Calculated properties

Crystal	Space group	System	Functional	Volume per atom [Å3/atom]	experimental value
Ba5In	P4/mmm, no. 123	ε_biax = -2.4% in the (100) plane	hybrid DFT (HSE06)	56.2	-
RuP	Cmcm	-	rev-vdW-DF2	15.2	-
ordered Sn0.5Ge0.5	P-6m2, no. 187	-1.5% [0001] uniaxial strain	GFN1-xTB (tight binding)	28.2	-
ZrInSeS	R3m, no. 160	-	MACE-MPA-0 (machine-learned potential)	24.5	-
Zn2TeCl2	C2/m, no. 12	-	r2SCAN+D3(BJ)	23.8	-
KBa2PO	P4/mmm, no. 123	-	BLYP+D3	29.4	-
Ba2CdGa2O6	C2/m, no. 12	-	DFT (r2SCAN)	16.1	-
antiperovskite Ba3SnO	-	-	PET-OMAD-S (machine-learned potential)	31.6	volume 32.34 Å³/atom (diffraction)
ordered ZnTe0.25Se0.75	Cm, no. 8	-	DFT-PBEsol	28.0	-
NbSe2Cl2	C2/m, no. 12	-	rVV10	23.9	NbSe2Cl2 (P-1): volume 23.68 Å³/atom (diffraction)
In3Sn2GeSb3	R3	-	DFT (r2SCAN)	28.2	-
Co8N	Fm-3m	-	MACE-MPA-0 (machine-learned potential)	10.3	-
Be2CdZn2S5	R3m, no. 160	pressure: 8 GPa	DFT-PBEsol	16.6	-
Na2PdO3	C2/m	-	SevenNet-0 (machine-learned potential)	11.5	-
CsKAg2ZrS4	P2	+1.2% biaxial strain in the (010) plane	DFT-PBEsol	27.4	-
Ti6TaSiC4	P-6m2	-	DFT (LDA)	11.9	-
Sc2O3 (scandium oxide)	C2/m, no. 12	-	DFT (LDA)	11.5	Sc2O3 (Ia-3): volume 11.96 Å³/atom (diffraction)
Al2Se3 (aluminum selenide)	Cm, no. 8	-	r2SCAN+D3(BJ)	22.8	Al2Se3 (Cc): volume 24.63 Å³/atom (diffraction)
Ca2Au	Cmce, no. 64	-0.5% [100] uniaxial strain	r2SCAN+SOC	34.0	-
Mg3InN	Pm-3m, no. 221	-	DFT (LDA)	15.9	-
Ru2IrAg	Pmmm, no. 47	-	DFT-PBEsol	14.3	-
YZr2N3	I4/mmm, no. 139	ε_biax = +0.5% in the (001) plane	MS-B86bl	13.0	-
YB	P21/m, no. 11	-	DFT (r2SCAN)	18.5	-
CdInSbSe	R3m, no. 160	-	DFT (r2SCAN)	32.2	-